Dy2S3 (space group R-3c) by hybrid DFT (HSE06) (remark: 4f levels left out) => computed band gap Eg 3.34 eV; vs experimental value: Dy2S3 (Th3P4 type, I-43d): optical gap = 3.0 eV (approximate absorption edge, composition near Dy2S3)
CaIrO3-type NaZnF3 by hybrid DFT (HSE06) => computed band gap Eg 6.67 eV
cubic antiperovskite K3OCl by hybrid DFT (HSE06) => computed band gap Eg 2.25 eV
SiF3 (space group C2/m) by hybrid DFT (HSE06) => computed band gap Eg 8.03 eV
ThNCl (space group P4/nmm) by DD-r²SCANH with spin-orbit coupling => computed band gap Eg 4.17 eV; vs experimental value: band gap = 3.79 eV (UV-vis diffuse reflectance)
YAgO2 (space group R-3m) by hybrid DFT (HSE06) => computed band gap Eg 3.82 eV
PbSe (space group Cmcm) by hybrid DFT (HSE06) => computed band gap Eg 1.33 eV; vs experimental value: PbSe (cubic, Fm-3m): band gap = 0.28 eV
Hf2CuAuIn2 (space group P-4m2) by DFT (r2SCAN) => computed band gap Eg 0.00 eV
CsRbTe3 (space group Cmc2_1) by r²SCAN+rVV10 => computed band gap Eg 0.69 eV
K2CoMnS4 (space group P2/c) by DFT (r2SCAN) => computed band gap Eg 0.11 eV
Cd3AsI3 (space group Cm), start: r²SCAN by GW (G0W0@r²SCAN) => computed band gap Eg 1.95 eV
NaP2N3F2 (space group Cm) by an optimally tuned hybrid => computed band gap Eg 8.06 eV
Cu3N2I3 (space group Pmma) by hybrid DFT (HSE06) => computed band gap Eg 2.55 eV
monoclinic Cu2SiS3 (space group Cc) by HSEsol => computed band gap Eg 2.57 eV; vs experimental value: band gap = 2.56 eV (powder)
MgBe13 (space group Fm-3c) by r²SCAN+rVV10 => computed band gap Eg 0.00 eV
Rb5I3BrCl (space group Imm2) by hybrid DFT (HSE06) => computed band gap Eg 4.87 eV